Simulation summary

NbW2S6, sheet, -1% biaxial strain in its plane; GGA-PBE; electron work function: 5.76 eV
Sm2YCdZn4 (space group R-3m), -2% uniaxial strain along [0001]; LDA; atomic volume: 20.2 A^3/atom
HfMoC2 (space group R3m, no. 160); MACE-MPA-0 (machine-learned potential); atomic volume: 14.2 A^3/atom
AlBP2 (space group C2/m), at 2 GPa; optB88-vdW; DOS within ~0.2 eV of E_F: 0.263 states/eV per atom
BiNbBr8 (space group C2/m, no. 12); PBE+D3(BJ); lowest optical phonon frequency at Γ (imaginary shown as negative): 32.04 1/cm
PbNi3S4 (space group Pmmm, no. 47); LDA; atomic volume: 17.7 A^3/atom
InP (indium(III) phosphide), -3% biaxial strain in the (001) plane; LDA (remark: without LO-TO splitting); highest optical phonon frequency at Γ: 324 1/cm [measured: InP (F-43m): highest zone-centre phonon = 304 cm⁻¹ (at room temperature, by Raman scattering, on a single crystal)]
hexagonal close-packed sodium; r2SCAN+D3(BJ); atomic volume: 36.3 A^3/atom [measured: volume = 37.81 Å³/atom (5 K, diffraction)]
laurite (ruthenium disulphide), +0.75% biaxial strain in the (001) plane; HSE06@PBE; theoretical E_g: 1.69 eV [measured: unstrained RuS2 (laurite, Pa-3): band gap = 1.4 eV (approximate value)]
SnGeSb4Te8, sheet; HSE03; theoretical E_g (direct): 0.924 eV
CsKFe4As4 (space group Cmmm, no. 65), -2.25% uniaxial strain along [100], other dimensions held; GGA-PBEsol; DOS within ~0.2 eV of E_F: 0.826 states/eV per atom; spin polarization near the Fermi level: -62.62 %; largest on-site spin moment: 0.880 μB
SnGeO2 (space group I4mm, no. 107); LDA (remark: doubtful: it includes the strain energy of another functional's geometry); E_f: -1.43 eV per atom
bcc nickel; LDA; atomic volume: 10.1 A^3/atom [measured: Ni (Fm-3m): volume = 10.94 Å³/atom (diffraction)]
γ-zirconium monohydride, at 12 GPa; GGA-PBE; DOS within ~0.2 eV of E_F: 0.503 states/eV per atom; average Fermi velocity: 3.921 10⁵ m/s
Ga7AlP3As5 (space group Cm); WC; atomic volume: 22.2 A^3/atom
In5PAs4 (space group I-4m2, no. 119), +3% uniaxial strain along [110]; r²SCAN (remark: doubtful: the gap is so narrow that the bands may be crossed or inverted); theoretical E_g: 0.12 eV